DFT results

Pt3Ag2Cu in P-3m1, trigonal (+2% uniaxial strain along [11-20], other dimensions held) was studied in HSE12s, where its density of states N(E) averaged over approximately EF ± 0.2 eV equals 0.314 states/eV per atom, its strain energy equals 5.549 meV per atom and its axial stress under uniaxial loading (tensile positive) equals 5.759 GPa. Within r2SCAN+SOC, Nb6PtAl in Pm-3 is found to have a density of states N(E) averaged over approximately EF ± 0.2 eV of 1.338 states/eV per atom. TaTiZn4 in Pmmm, orthorhombic was studied in r2SCAN+D3(BJ), where its ΔHf equals -0.1 eV per atom. BaZn2InSn in I-4m2, tetragonal was studied in DFT-r2SCAN, where its room-temperature resistivity equals 22 μΩ cm. AuCoS2 in R-3m, rhombohedral was studied in DFT-HSE06, where its ΔHf equals -0.5 eV per atom. Within vdW-DF3-opt2, CsYCdI6 in P312, trigonal (remark: doubtful: it relaxed to a cell whose proportions differ from the given one's by over 8%) is found to have a theoretical band gap of 2.2 eV. Hf2GeN in P6_3/mmc, hexagonal was studied in TM, where its ΔHf equals -1.3 eV per atom. Rh5Cu in P4/mmm, tetragonal (at 8 GPa) was studied in DFT-r2SCAN, where its volumetric strain equals -2.887 %. Ti10CdIn in C2/m, monoclinic (-3% uniaxial strain along [100]) was studied in PET-OMAD-S (machine-learned potential) (remark: doubtful: it relaxed to a cell whose proportions differ from the given one's by over 8%; without LO-TO splitting), where its highest Γ-point phonon frequency equals 269 1/cm. Pd2Ga2Al in P-3m1 was studied in DFT-PBEsol, where its bulk elastic modulus equals 133 GPa. TiTaRe2Mo4 in R-3m, rhombohedral was studied in PET-MAD-S 1.6 (machine-learned potential), where its ΔHf equals -0.2 eV per atom. Ti2WC2Si in P-6m2, hexagonal was studied in PET-MAD-S 1.6 (machine-learned potential), where its atomic volume equals 12 Å³/atom. Li2ZnSi in F-43m, cubic was studied in DFT-PBEsol, where its lowest Γ-point phonon frequency excluding acoustic modes (imaginary reported as negative) equals 225.9 1/cm. Nb3MoS8 in R3m (+3% biaxial strain in the (0001) plane) was studied in vdW-DF-cx, where its density of states N(E) averaged over approximately EF ± 0.4 eV equals 0.721 states/eV per atom. Bi12SnO20 in I23, cubic (-2.4% uniaxial strain along [111]) was studied in DFT-HSE06, where its atomic volume equals 16 Å³/atom. Within DFT-HSE06, CsLiMgS2 in C2/m is found to have a ΔHf of -1.5 eV per atom. Within MS2, half-Heusler MgAuSn is found to have an atomic volume of 22 Å³/atom. Experiment gives it a volume of 21.95 Å³/atom (diffraction). Within r2SCAN+rVV10, ZrV2N3 in P4/mmm is found to have a density of states N(E) averaged over approximately EF ± 0.4 eV of 0.565 states/eV per atom, a spin polarization P close to the Fermi level of 55.56 % and a largest single-site spin moment (m_max) of 1.707 Bohr magnetons. Re3Si4 in I4/mmm, tetragonal (on the lattice of Mn3Si4) was studied in DFT-r2SCAN, where its average nearest-neighbour interatomic distance equals 2.387 Å and its mean first-shell distance at the Re site equals 2.543 Å. Ba2MgCd3Sb4 in C222 was studied in DFT-r2SCAN, where its average bond length from Cd to its 8 closest atoms equals 3.078 Å. Within DFT-PBEsol, HfHgTe2 in R-3m is found to have a ΔHf of -0.5 eV per atom. CdI2-type hafnium(IV) selenide was studied in DFT (LDA), where its theoretical band gap equals 0.4 eV. Experimentally, HfSe2 (P-3m1) has a band gap of 1.1 eV. Within DFT-r2SCAN, CdThF6 in Fm-3m, cubic is found to have an orientationally averaged electronic relative permittivity εr,∞ of 1.971, a directionally averaged long-wavelength refractive index of 1.404 and an optical anisotropy Δn (ne − no) of 0.000. Cd3Zr in P4/mmm, tetragonal was studied in DFT-PBEsol, where its atomic volume equals 20 Å³/atom. When it is measured, the volume is 20.99 Å³/atom (diffraction). La8Se3S9 in Pm was studied in DFT-r2SCAN, where its theoretical band gap equals 1.2 eV. Within DFT-r2SCAN, ScRhPt2 in P4/mmm, tetragonal (+1% uniaxial strain along [100]) is found to have an atomic volume of 15 Å³/atom. ScPt2Si2 in C2/m was studied in DFT-r2SCAN, where its density of states N(E) averaged over approximately EF ± 0.2 eV equals 0.315 states/eV per atom, its direction-averaged ωp equals 4.707 eV and its mean ρ0 × λ over crystal directions equals 15.88 10⁻¹⁶ Ω m². Within DFT-r2SCAN, ordered Sr0.5Ca0.5RuP in Imma, orthorhombic is found to have a crystal density of 4.704 g/cm^3, an average nearest-neighbour interatomic distance of 2.600 Å, a unit-cell edge length a of 5.660 Å, a lattice parameter b of 5.668 Å, a c lattice constant of 17.25 Å and an average bond length from Sr to its 8 closest atoms of 3.270 Å. ordered InAs0.8Sb0.2 in R3m, rhombohedral (at 0.5 GPa) was studied in PET-OMAD-S (machine-learned potential), where its lowest Γ-point phonon frequency excluding acoustic modes (imaginary reported as negative) equals 27.67 1/cm. PtN2O2 in R-3m, rhombohedral was studied in LAK (remark: doubtful: it includes the strain energy of another functional's geometry), where its ΔHf equals -0.4 eV per atom. VPdGa in P-62m, hexagonal was studied in MACE-MPA-0 (machine-learned potential), where its atomic volume equals 14 Å³/atom. ZrAgAl in I4mm, tetragonal was studied in DFT-PBEsol, where its atomic volume equals 18 Å³/atom.